Calculated properties

DFT-r2SCAN predicts that ScHf3 in P63/mmc has a crystal elongation from the Wulff construction of 1.08, a flatness of the Wulff polyhedron of 1, a fraction of the Wulff shape covered by the predominant {hkl} family of 41 %, a ⟨γ⟩_Wulff of 1.87 J m-2, an energy of formation of a 5 nm nanocrystal of 0.333 eV/atom and a sphericity of the equilibrium crystal shape of 0.97.
a hybrid's calculation of manganese's light (HSE06 ΔSCF on r2SCAN+U's structure, scaled to measurement) predicts that afwillite (Ca$_3$Si$_2$O$_6$(OH)$_2$·2H$_2$O) has a photon energy of Mn(II) emission of 2.209 eV.
r2SCAN+U predicts that triclinic Co6 Ge1 O42 Si11 Sr12 in P1 has a magnetic moment of 0.0 Bohr magnetons per atom.
DFT-r2SCAN gives B$_\text{i}$ in CoP$_3$ skutterudite (remark: with the framework broken) a binding energy of a single interstitial B atom of -2.18 eV.
DFT-r2SCAN predicts that hexagonal Ca1 Cu5 in P6/mmm has a density of 6.73 g/cc, a decomposition energy (negative if stable) of -31 meV/atom, a cohesive energy of 3.71 eV/atom and an electronic density of states at the Fermi level N(E$_F$) of 0.38 per eV per atom.
r2SCANh predicts that tetragonal As4 Hg1 Mg1 Si2 in I$\bar{4}$ has a computed minimum direct band gap of 1.64 eV, a computed E$_{gap}$ with SO coupling of 1.58 eV, a density of 5.14 g/cc and a decomposition energy (negative if stable) of 10 meV/atom.
DFT-PBEsol gives tetragonal As1 Ca1 Sc1 in I4/mmm a magnetic moment of 0.2 Bohr magnetons per atom.
DFT-r2SCAN gives the hexagonal H1 La1 O3 Si1(10$\bar{1}$2) surface in P$\bar{6}$2c a specific surface energy of 1.1 J m-2.
DFT-HSE06 predicts that HfGeO4 in I41/a has a computed minimum direct band gap of 6.36 eV.
DFT-r2SCAN predicts that monoclinic Al3 Ga2 O8 in C2/m has a density of 4.57 g/cc, a decomposition energy (negative if stable) of 93 meV/atom, a cohesive energy of 5.62 eV/atom and an electronic density of states at the Fermi level N(E$_F$) of 0.25 per eV per atom.
DFT-r2SCAN gives GdHg5 in Cmmm a bulk modulus K of 53 GPa.
r2SCAN+rVV10 predicts that orthorhombic Ca2 Pt2 Sn3 in Cmcm has a magnetic moment of 0.0 Bohr magnetons per atom.
r2SCAN+U gives Mo2(PO4)3 in P1 a V/N of 14 A^3/atom.
DFT-HSE06 gives monoclinic Cu1 In1 Mg1 Te3 in Cm a computed minimum direct band gap of 1.41 eV.
r2SCAN+U predicts that V$_\text{O}$ (q = 0) in beta-BiFeO$_3$ in Pnma has a vacancy-induced change in total magnetic moment of 0.00 μB.
DFT-r2SCAN gives NdCuAg in C2/m a shear modulus μ of 22 GPa and an E-modulus of 61 GPa.
DFT-r2SCAN predicts that the orthorhombic Cu1 Hf1 Ir1(103) surface in Imma has a specific surface energy of 2.3 J m-2.
DFT-r2SCAN gives monoclinic Ga3 In1 O6 in Cm a vertical energy gap from the conduction band edge to the next band up of 3.78 eV, a minimum energy spacing between the highest and second-highest valence bands near the band edge of 0.12 eV, a smallest principal effective mass of holes of 3.69 m_0, a maximum eigenvalue of the hole effective-mass tensor of 4.33 m_0, an abs(E$_v$↑ − E$_v$↓) of 0.00 eV and a separation ΔE between the top valence band and the next lower band at the hole band edge of 0.29 eV.
r2SCAN+rVV10 gives V$_\text{Cd}$ (q = 0) in tetragonal Be1 Cd4 Te5 in I$\bar{4}$ (Cd-rich) a formation energy of 2.8 eV.
DFT-r2SCAN gives B20 PtGa an energy cost of the most favourable interchange of two atoms of different species of 2.32 eV.
r2SCAN+U+rVV10 gives orthorhombic La3 O6 V1 in Cmc2$_1$ a density of 5.91 g/cc and a decomposition energy (negative if stable) of 85 meV/atom.
r2SCAN+rVV10 predicts that the orthorhombic Al2 Au1 Sc1(132) surface in Cmcm has an E$_{vac}$ − E$_F$ of 4.4 eV.
DFT-r2SCAN gives P$_\text{i}$ in orthorhombic Mo1 Pt3 Si4 in Pnma a ΔV on adding one P atom of 23.5 Å3 and a net cell magnetic moment change ΔM for one added P atom of 0.00 μB.
DFT-r2SCAN predicts that the (20-1) surface of RbAg3Sb2 in C2/m has a specific surface energy of 0.4 J m-2.
G₀W₀@r2SCAN gives triclinic Bi2 O5 S1 in P1 a computed E$_g$^G₀W₀ of 3.64 eV.
DFT-r2SCAN predicts that tetragonal Al1 Cu1 Hg2 Se4 in I$\bar{4}$ has a r2SCAN-calculated ε$_{inf}$ of 11.91.
DFT-r2SCAN gives rhombohedral In2 Sc1 Se4 in R$\bar{3}$m a shear modulus μ of 9 GPa and an E-modulus of 25 GPa.
revTPSS gives tetragonal Hg1 Ti1 in P4/mmm (remark: the magnetic order is undecided) a largest local moment of 0.79 μB, a saturation magnetic polarisation J$_s$ of 0.00 T, an absolute value of the spin polarization at E$_F$ of 0.00 % and an energetic preference for ferromagnetism over the lowest-lying alternative ordering of -1 meV per magnetic atom.
DFT-r2SCAN gives monoclinic H1 O3 P1 Sn1 in Cc a formation energy per atom of -1.6 eV/atom.
DFT-r2SCAN gives orthorhombic Ag2 Ca6 Mg1 in Immm a formation energy per atom of -0.2 eV/atom.
r2SCAN+rVV10 predicts that Ac2PtTe in P63/mmc has a density of 9.40 g/cc, a decomposition energy (negative if stable) of 13 meV/atom, a cohesive energy of 5.56 eV/atom and an electronic density of states at the Fermi level N(E$_F$) of 0.22 per eV per atom.
DFT-r2SCAN gives orthorhombic Cu1 Ge1 Si3 Zr2 in Cmcm a V/N of 16 A^3/atom.